DFT results

Crystal & Symmetry & System & experiment & Theory & Remark & Result \\
\hline
Cs$_{2}$Rb$_{2}$NaAg$_{3}$S$_{4}$ & Fmm2, #42 & - & - & r²SCAN & - & static dielectric constant κ 11.8 \\
YNbS$_{4}$ & C2/c, #15 & - & - & evGW0@r2SCAN & - & computed band gap E$_{g}$ 1.17 eV \\
In2AlGaP2Sb2 & Cm & -0.8% biaxial strain in the (010) plane & - & PBEsol & - & energy difference ΔE with respect to the unstrained lattice 1.294 meV per atom; mean in-plane stress σ$_{∥}$ (positive = tensile) -0.970 GPa \\
LiRhS$_{2}$ & P$\bar{3}$m1, #164 & - & - & LDA & - & reciprocal of the direction-averaged inverse hole effective mass 1.168 mₑ \\
K4H2SeSI2 & Pm & - & - & LDA & - & cell volume per atom 28.4 Å3/atom \\
ScPtCu & Cmcm & - & - & PBEsol & - & cell volume per atom 16.0 Å3/atom \\
Nb$_{5}$In & P4/mmm, #123 & +3.6% biaxial strain in the (001) plane & - & r2SCAN+D3(BJ)-ATM & - & density of states within about 0.2 eV of the Fermi energy 0.736 states/eV per atom; energy difference ΔE with respect to the unstrained lattice 38.14 meV per atom; mean in-plane stress σ$_{∥}$ (positive = tensile) 8.769 GPa \\
Al5P4As & I-4m2 & - & - & PBEsol & - & heat of formation -0.54 eV per atom \\
TiS$_{2}$ (titanium disulfide) & P6$_{3}$mc, #186 & +2.4% biaxial strain in the (0001) plane & unstrained TiS2 (C2/m): volume = 39.12 Å³/atom (diffraction) & LDA & - & cell volume per atom 18.4 Å3/atom \\
BaAg$_{2}$SiS$_{2}$Te$_{2}$ & C2, #5 & - & - & HSE06 & - & electron effective mass m* 0.47 mₑ \\
TiNb$_{2}$AlC$_{3}$ & R3m, #160 & - & - & r²SCAN & - & unit cell dimension a 3.132 Å; lattice parameter c 29.41 Å; density 5.916 g/cm^3; ⟨d$_{NN}$⟩ 2.122 Å \\
Ba$_{2}$Nb$_{2}$O$_{7}$ & C2/m, #12 & -1.5% uniaxial strain along [010] & - & MACE-MPA-0 (machine-learned potential) & - & energy difference ΔE with respect to the unstrained lattice 0.502 meV per atom; uniaxial stress σ (positive in tension) -0.490 GPa \\
tetragonal strontium hafnate & - & - & - & LDA & - & mean electronic dielectric constant ε$_{∞}$ 4.387; static refractive index n(0) averaged over directions 2.094; linear birefringence (e-ray index minus o-ray index) 0.031 \\
Rb2K3AgO2Te & Pmm2 & - & - & DD-RSH-CAM & - & computed minimum direct band gap 3.794 eV \\
In$_{7}$As$_{5}$Sb$_{2}$ & I$\bar{4}$m2, #119 & - & - & PET-OMat-S (machine-learned potential) & - & arithmetic mean of the Voigt and Reuss shear moduli 22.10 GPa; isotropic Young's modulus in the Voigt–Reuss–Hill (VRH) scheme 56.79 GPa; C$_{11}$ 77.28 GPa; C$_{12}$ 19.64 GPa; C$_{13}$ 34.67 GPa; C$_{33}$ 63.11 GPa \\
PbTiO$_{3}$ (lead titanate) & P2$_{1}$/m, #11 & +3% biaxial strain in the (100) plane, other dimensions held & unstrained PbTiO3 (tetragonal perovskite, P4mm): highest zone-centre phonon = 626.8 cm⁻¹ (ceramic, 300 K, unpolarised Raman) & PBEsol & without LO-TO splitting & highest Γ-point phonon frequency 785 cm^-1 \\
BaPdSiGe2 & I4mm & - & - & HSE06 & - & density of states within about 0.2 eV of the Fermi energy 0.334 states/eV per atom \\
Heusler YCu$_{2}$In & Fm$\bar{3}$m, #225 & - & a = 6.601 Å (MnCu2Al type) & r²SCAN & - & density 7.656 g/cm^3; ⟨d$_{NN}$⟩ 2.856 Å; unit cell dimension a 6.596 Å; average Y-site bond length (8 nearest neighbors) 2.856 Å \\
SnGeS$_{4}$ & Cmmm, #65 & - & - & PBEsol & - & heat of formation -0.15 eV per atom \\
alpha-tin & - & - & - & r²SCAN & - & density of states within about 0.4 eV of the Fermi energy 0.062 states/eV per atom \\
In$_{3}$Al$_{2}$As$_{3}$Sb$_{2}$ & R3m, #160 & - & - & PET-OMat-S+D3(BJ) (machine-learned potential) & - & heat of formation -0.13 eV per atom \\
CaS$_{2}$ (calcium disulfide) & Cmcm, #63 & - & - & SevenNet-l3i5 (machine-learned potential) & - & arithmetic mean of the Voigt and Reuss shear moduli 16.84 GPa; isotropic Young's modulus in the Voigt–Reuss–Hill (VRH) scheme 43.92 GPa; polycrystalline Poisson's ratio ν (Hill average) 0.304; longitudinal wave velocity of the polycrystalline aggregate 4.960 km/s; transverse acoustic velocity v$_{T}$ in polycrystalline form 2.633 km/s; Debye temperature from elastic wave velocities 304.8 K \\
Ba$_{3}$LaO$_{4}$ & C2/m, #12 & - & - & r²SCAN & - & min. optical phonon freq. at Γ (imag. as negative) 76.59 cm^-1 \\
Sr$_{2}$ScWS$_{3}$O$_{3}$ & Cm, #8 & - & - & WC & doubtful: a missing or small moment may come from starting with too little spin, or none & density of states within about 0.2 eV of the Fermi energy 0.258 states/eV per atom \\
anti-La2O3-type magnesium nitride & - & - & Mg3N2 (Ia-3): cohesive energy = 442.96 kcal/mol (enthalpy of atomisation at 298.15 K) & AFQMC & - & E$_{coh}$ 3.679 eV per atom \\
MgCu5 & P6/mmm & - & - & PBEsol & - & density of states within about 0.2 eV of the Fermi energy 0.339 states/eV per atom; arithmetic mean of the Voigt and Reuss shear moduli 50.63 GPa; isotropic Young's modulus in the Voigt–Reuss–Hill (VRH) scheme 133.4 GPa; C$_{11}$ 181.5 GPa; C$_{12}$ 86.57 GPa; C$_{13}$ 82.49 GPa \\
SrSn3Se4 & Pm-3m & - & - & r²SCAN & doubtful & mixing enthalpy with respect to Fm$\bar{3}$m SnSe and Fm$\bar{3}$m SrSe 14.98 meV per atom \\
Pb$_{4}$HgS$_{3}$Se$_{2}$ & I4mm, #107 & - & - & LDA & - & heat of formation -0.47 eV per atom \\
ScSiTe3 & P-31m & - & - & r2SCAN+rVV10 & - & electron effective mass m* 0.51 mₑ \\
SrHgSn & P6$_{3}$mc, #186 & - & - & r²SCAN & - & unit cell dimension a 4.929 Å; lattice parameter c 8.356 Å; density 7.685 g/cm^3; ⟨d$_{NN}$⟩ 3.053 Å; smallest first-neighbour distance of strontium 3.321 Å; largest Sr–ligand distance in the first coordination shell 4.178 Å \\
Sc$_{6}$O & P$\bar{3}$1m, #162 & at 2 GPa & - & r²SCAN & - & min. optical phonon freq. at Γ (imag. as negative) 154.2 cm^-1 \\
Ta$_{2}$SiP$_{3}$ & P$\bar{4}$m2, #115 & - & - & PBEsol & without LO-TO splitting & highest Γ-point phonon frequency 385 cm^-1 \\